formula & space group & system & method & remark & result & experiment \\
\hline
K2NiF4-type RuBa$_2$O$_4$ (001) & I4/mmm & 6.7 Å thick layer & PBEsol & - & mean distance to the nearest neighbour 2.215 Å; distance between the film's outermost nuclei 4.083 Å; shortest distance between two atoms 1.967 Å & - \\
MgCdS2 & R3m & (11-20) surface, 6.1 Å film & vdW-DF & - & theoretical band gap 2.51 eV & - \\
alpha-ThSiO$_4$ & - & - & r2SCAN & - & lattice constant a 7.151 Å; lattice constant c 6.328 Å; density 6.653 g/cm³; mean distance to the nearest neighbour 1.760 Å; shortest distance between two atoms 1.637 Å & a = 7.135, c = 6.318 Å (α, zircon type (thorite), hydrothermal, post-treated), density 6.7 g/cm³ (thorite) \\
wurtzite AlN (10$\bar{1}$0) & P6$_3$mc & 8.1 Å thick layer & HSE06@PBE & - & electron affinity 2.78 eV & AlN (wurtzite, P63mc): electron affinity 1.9 eV (298 K) \\
SnBiSbS4 & - & sheet & PBE0@PBE & doubtful: the k-points may have missed a band edge, or a crossing of bands & ionization energy 6.36 eV & - \\
In2TeSe & R3m & sheet, 1 layer & r2SCAN+D3(BJ) & - & theoretical smallest direct gap 1.549 eV & - \\
ordered GeS$_{0.5}$Se$_{0.5}$ & P2$_1$/m & 2D slab, 1L nanosheet & LDA & - & ionization energy 4.89 eV & GeS0.5Se0.5 (alloy, Pnma): ionisation energy 5.6 eV (XPS) \\
HfZrO4 & Cmmm & (010) surface, 6.9 Å film & PBE & - & surface energy 0.72 J/m2 & - \\
Pt2Mo-type VNi2 & Immm & Nb substituting for V, under -0.5% of biaxial strain in the (100) plane, 20% Nb & LDA & - & density of states within about 0.4 eV of the Fermi level 0.847 states/eV per atom & - \\
WSiC$_2$ (010) & Pmn2$_1$ & 19.9 Å thick layer & MACE-MPA-0 (machine-learned potential) & - & surface energy 3.09 J/m2 & - \\
PtTe$_2$ (11$\bar{2}$0) & P$\bar{3}$m1 & 4.1 Å thick layer & LDA & - & density of states within about 0.2 eV of the Fermi level 0.533 states/eV per atom & - \\
ordered Al$_{0.5}$Ga$_{1.5}$O$_3$ & Pm & - & PBEsol & - & volume 10.0 Å³/atom & - \\
InGaSSe & P3m1 & sheet, 1 layer & PBE+D3 & - & mean electron effective mass 0.21 m_e & - \\
BN & P$\bar{6}$m2 & neutral N interstitial (N$_{i}$), simulation box of 36 atoms & r2SCAN+rVV10 & - & net spin moment of the cell 1 μB; largest spin moment on one atom 0.144 μB & - \\
GaInSeTe & R3m & 2D slab, 3-layer stack & HSE06@PBE & doubtful & electron affinity 4.40 eV & - \\
MoNbS$_3$Se & P3m1 & substitutional P impurity at the S site (PS) (site 3 of 3), substituted fraction x = 1/12 & PBE+D3(BJ) & - & lattice constant a 3.251 Å; lattice constant c 12.16 Å; mean distance from the doped site to its 3 nearest neighbours 2.428 Å; change in volume per atom -0.004 % & - \\
MoSiC$_2$ & P6$_3$mc & - & PET-MAD-S 1.6 (machine-learned potential) & - & bulk modulus 213 GPa & - \\
B$_2$PAs & P$\bar{4}$m2 & neutral vacant B site (VB), simulation box of 32 atoms & LDA & doubtful: the moment doesn't fit the electron count, so bands are partly filled on this k-mesh & net spin moment of the cell 1.482 μB; largest spin moment on one atom 0.282 μB & - \\
InBP$_2$ (11$\bar{2}$0) & R3m & 7.3 Å thick layer & PET-MAD-S 1.6 (machine-learned potential) & - & surface energy 0.30 J/m2 & - \\
MoTiGeSi$_3$ (100) & C2 & 6.2 Å thick layer & PBEsol & - & mean distance to the nearest neighbour 2.526 Å; distance between the film's outermost nuclei 4.421 Å; shortest distance between two atoms 2.442 Å & - \\
In6GaAlN8 & P3m1 & neutral N interstitial, 32-atom cell & HSE06+D3(BJ) & - & net spin moment of the cell 1 μB; largest spin moment on one atom 0.421 μB & - \\
Ga$_2$NiLa (100) & Cmmm & 4.3 Å thick layer & PBE & - & density of states within about 0.2 eV of the Fermi level 1.101 states/eV per atom & - \\
Hf2TiC3 & Cmmm & - & PET-MAD-S 1.6 (machine-learned potential) & - & formation energy -1.06 eV/atom & - \\
Sb$_2$Se$_3$ & Pnma & - & PBE+D3(BJ) & doubtful & mean electron effective mass 0.50 m_e & electron mass 2.2 m_e \\